DFT results

## intermetallic LaIrZn [P$\bar{6}$m2], +2.4% [1$\bar{1}$00] uniaxial strain
SOGGA results
volume: 21.0 Å³ per atom

## CIN [R3m], at 3 GPa
DFT-LDA results
lowest optical phonon at the zone centre (negative if imaginary): 179.9 cm⁻¹

## intermetallic HfPd$_{2}$Cu [P4/mmm]
PET-OMAD-S (machine-learned potential) results
shear modulus (Hill average): 51.98 GPa
Young's modulus (Hill average): 140.8 GPa
elastic constant C11: 215.8 GPa
elastic constant C12: 129.7 GPa
elastic constant C13: 132.4 GPa
elastic constant C33: 227.4 GPa

## MgCdZn$_{3}$Te$_{5}$ (magnesium cadmium zinc telluride) [R3m]
HSE06 hybrid DFT results
formation energy: -0.69 eV per atom

## intermetallic CaMg$_{2}$PdPt [Cmcm]
DFT (PBEsol) results
volume: 20.3 Å³ per atom

## ZnCu$_{2}$SiSe$_{4}$ [I$\bar{4}$2m]
DFT (PBEsol) results
calculated band gap: 0.38 eV
measured: ZnCu2SiSe4 (wurtz-stannite, Pmn21): band gap 2.15 eV (indirect, E perpendicular to c, extrapolated to 0 K)

## AgEuSF [P4/nmm]
r2SCAN meta-GGA results
volume: 18.4 Å³ per atom

## 1T-SnSe$_{2}$
rVV10 results
remark: doubtful
lattice thermal conductivity along the c axis at 300 K: 1.044 W/(m K)
measured: thermal conductivity 0.9 W/(m K) (single crystal, along c, 300 K, laser flash)

## YZn2Ge [P4/mmm]
HSE06 hybrid DFT results
remark: without LO-TO splitting
highest zone-center phonon frequency: 220 cm⁻¹

## HfSn$_{2}$O$_{6}$ (hafnium tin oxide) [P$\bar{3}$1m]
DFT (PBEsol) results
static dielectric constant: 17.4

## intermetallic BaLa$_{2}$Ga$_{3}$ [P4/mmm]
DFT (PBEsol) results
lowest optical phonon at the zone centre (negative if imaginary): 54.00 cm⁻¹

## Nb$_{2}$TiSnS$_{8}$ (niobium titanium tin sulfide) [P$\bar{1}$], +3% [001] uniaxial strain
HSE06+D3(BJ) results
density of states within about 0.4 eV of the Fermi level: 0.326 states/eV per atom
energy relative to the unstrained cell: 6.174 meV/atom
uniaxial stress, positive in tension: 3.452 GPa

## intermetallic Sc$_{2}$PdGa$_{3}$ [P3m1]
r2SCAN meta-GGA results
volume: 18.0 Å³ per atom

## wurtzite ZnSe [P6$_{3}$mc]
Stillinger-Weber (force field) results
volume: 22.8 Å³ per atom
measured: volume 22.39 Å³/atom (diffraction)

## intermetallic Ni$_{2}$CuIn [I$\bar{4}$m2]
PET-OMat-S (machine-learned potential) results
remark: without LO-TO splitting
highest zone-center phonon frequency: 233 cm⁻¹

## HgAg$_{2}$SiS$_{4}$ [Pmn2$_{1}$]
LC-ωPBE results
calculated band gap: 6.76 eV

## ScSn$_{2}$NbO$_{6}$ (scandium tin niobium oxide) [Amm2]
PET-OMAD-S (machine-learned potential) results
bulk modulus: 98 GPa

## Cu$_{2}$SiSe$_{3}$ [Imm2]
r2SCAN meta-GGA results
remark: without LO-TO splitting
highest zone-center phonon frequency: 427 cm⁻¹

## LiScTe$_{2}$ (lithium scandium telluride) [P$\bar{3}$m1]
DFT (PBEsol) results
formation energy: -1.21 eV per atom

## TiNbSnC (titanium niobium tin carbide) [P6$_{3}$mc]
DFT (PBEsol) results
formation energy: -0.69 eV per atom

## K2FeGeTe4 [I-42m]
HSE06 hybrid DFT results
remark: doubtful: the cell isn't fully relaxed
formation energy: -0.64 eV per atom

## gray Se, strained +1.12% in shear between [0001] and [1$\bar{1}$00]
HSE06+D3(BJ) results
calculated band gap: 1.49 eV
measured: unstrained Se (hexagonal, P3121): band gap 1.75 eV (approximate value, optical)

## In$_{2}$B$_{2}$AsSb$_{3}$ [P$\bar{4}$m2]
PET-OMAD-S (machine-learned potential) results
bulk modulus: 68 GPa

## PbSn$_{2}$HgTe$_{4}$ (lead tin mercury telluride) [P2/m]
PET-OMat-S (machine-learned potential) results
bulk modulus: 39 GPa